| Crystal | Symmetry | System | Method | Remark | Volume [Å³ per atom] | measured |
|---|---|---|---|---|---|---|
| trigonal SiBi4Te7 | No. 164 | -1.5% (0001) biaxial strain | rev-vdW-DF2 | - | 32.5 | - |
| tetragonal Rh2CoSi | No. 139 | - | LDA | - | 12.0 | - |
| monoclinic Ag2Cr2SnS6 | No. 15 | - | MACE-MPA-0 (machine-learned potential) | - | 22.6 | - |
| ScTaPt4Ga2 | P-6m2 | at 6 GPa | HSE06 | - | 16.1 | - |
| orthorhombic SnZrO3 | No. 38 | - | SevenNet-l3i5 (machine-learned potential) | - | 15.2 | - |
| monoclinic AuCdAlTe3 | No. 8 | - | HSE06 | - | 31.7 | - |
| orthorhombic Re5Si | No. 65 | - | PBEsol | - | 14.3 | - |
| orthorhombic BNH5I | No. 36 | - | HSE06+D3 | - | 12.8 | - |
| rhombohedral Co6Al | No. 148 | - | PBEsol | - | 10.9 | - |
| orthorhombic Ti5Sn | No. 65 | - | r²SCAN+SOC | - | 17.8 | - |
| orthorhombic Rh3Zn | No. 44 | -1.5% (100) biaxial strain | PET-MAD-S 1.6 (machine-learned potential) | - | 13.4 | - |
| HfZrV6Ge4 | Amm2 | +2.4% biaxial strain in the (001) plane | PBEsol | - | 15.5 | - |
| cubic strontium hexaboride | No. 221 | - | PBEsol | - | 10.4 | - |
| C8H10S4 | P21 | - | HSE06+D3 | - | 11.7 | - |
| tetragonal ZrIr2Pt | No. 123 | - | LAK | - | 16.2 | - |
| rhombohedral FeCl2F6 | No. 148 | under an applied pressure of 6 GPa | r²SCAN+D3(BJ) | - | 12.5 | - |
| SrCaMgPAs | Cmc21 | - | HSE06 | - | 26.0 | - |
| rhombohedral Pd3Cu2In2 | No. 166 | -0.5% (0001) biaxial strain | PBEsol | - | 15.4 | - |
| monoclinic In4PbGe3Te4 | No. 6 | +0.75% (001) biaxial strain | PET-OMat-S+D3(BJ) (machine-learned potential) | - | 33.0 | - |
| tetragonal Cu2CoHfSe4 | No. 121 | - | PET-OMat-S (machine-learned potential) | - | 22.9 | - |
| triclinic C10H10Cl2HgN6O2 | No. 2 | under an applied pressure of 1 GPa | optPBE-vdW | - | 10.7 | C10H10Cl2HgN6O2 (P-1) at ambient pressure: volume 11.54 Å³/atom (298 K, diffraction) |
| monoclinic Ni3In2Te2 | No. 12 | +1% (100) biaxial strain | vdW-DF-C09 | - | 19.4 | - |
| tetragonal RuNi3Al4 | No. 123 | - | r2SCAN | - | 12.1 | - |
| UGeO4 | I41/amd | - | PBEsol+U | - | 13.7 | UGeO4 (I41/a): volume 12.09 Å³/atom (diffraction) |
| hexagonal SnSi2 | No. 191 | - | GFN1-xTB (tight binding) | doubtful: it relaxed to a cell whose proportions differ from the given one's by over 8% | 17.1 | - |
| CsCl-type nickel monoaluminide | - | - | PBEsol | - | 11.7 | volume 11.96 Å³/atom (diffraction) |
| hexagonal cesium manganese bromide | No. 194 | +2% (0001) biaxial strain | PBEsol | not the ground state | 32.6 | unstrained CsMnBr3 (P63/mmc): volume 32.76 Å³/atom (diffraction) |
| γ-Nb4N3 | No. 139 | [110] axis strained uniaxially by -1.5% | PET-OMat-S (machine-learned potential) | - | 12.1 | - |
| tetragonal PdRu8 | No. 139 | - | PBEsol | - | 13.5 | - |
| LaTiNi2Ge2 | P-3m1 | +3% biaxial strain in the (0001) plane | PBEsol | - | 17.5 | - |
| hexagonal GdAuGe | No. 194 | - | r2SCAN | - | 21.7 | - |
| Zr6NiSe2 | P-62m | - | PBEsol | - | 18.9 | - |